Fe2TiO5 in C2/c, transition: Néel | r²SCAN+U fit to orders, Monte Carlo | Néel temperature TN from a fit to the energies of magnetic orderings 395 K
CsFeO2 in I-42d, transition: Néel | r²SCAN+U fit to orders, Monte Carlo | Néel temperature TN from a fit to the energies of magnetic orderings 845 K
NaFeO2 in P41212, transition: Néel | r²SCAN+U fit to orders, Monte Carlo | Néel temperature TN from a fit to the energies of magnetic orderings 713 K [measured: NaFeO2 (β, Pna21): Néel temperature = 723 K (weak ferromagnetism sets in at same temperature)]
K2MgCoF6 in P4/mmm | r²SCAN+U fit to orders, Monte Carlo | Néel temperature TN from a fit to the energies of magnetic orderings 58 K
MoF3 in Pm-3m, transition: Néel | r²SCAN+U fit to orders, Monte Carlo | Néel temperature TN from a fit to the energies of magnetic orderings 255 K [measured: MoF3 (R-3c): Néel temperature = 185 K]
MnTiO3 in R3c | r²SCAN+U fit to orders, Monte Carlo | Néel temperature TN from a fit to the energies of magnetic orderings 19 K [measured: Néel temperature = 24 K (II)]
Mn2FeCl6 in P42/mnm, transition: Néel | r²SCAN+U fit to orders, Monte Carlo | Néel temperature TN from a fit to the energies of magnetic orderings 91 K
NaMn2AsTe in I41md, transition: Néel | r²SCAN+rVV10 fit to orders, Monte Carlo | Néel temperature TN from a fit to the energies of magnetic orderings 477 K
Ni(NH3)2Cl2 in Cm, transition: Néel | r²SCAN+rVV10 fit to orders, Monte Carlo | Néel temperature TN from a fit to the energies of magnetic orderings 131 K
LaMoO3 in R-3c, transition: Néel | r²SCAN+U fit to orders, Monte Carlo | Néel temperature TN from a fit to the energies of magnetic orderings 299 K
MgNiO2 in P4/mmm | r²SCAN+U+rVV10 fit to orders, Monte Carlo | Néel temperature TN from a fit to the energies of magnetic orderings 355 K
Ac2NiO4 in I4/mmm, transition: Néel | r²SCAN+U fit to orders, Monte Carlo | Néel temperature TN from a fit to the energies of magnetic orderings 173 K
NaCrF4 in P21/c | r²SCAN+U fit to orders, Monte Carlo | Néel temperature TN from a fit to the energies of magnetic orderings 6 K
LiCuMnS2 in Fdd2, transition: Néel | r²SCAN fit to orders, Monte Carlo | Néel temperature TN from a fit to the energies of magnetic orderings 312 K
CoF3 in Cmmm, transition: Néel | r²SCAN+U fit to orders, Monte Carlo | Néel temperature TN from a fit to the energies of magnetic orderings 620 K [measured: CoF3 (rhombohedral): Néel temperature = 460 K (G-type)]
KNiCrF6 in P4mm | r²SCAN+U fit to orders, Monte Carlo | Néel temperature TN from a fit to the energies of magnetic orderings 103 K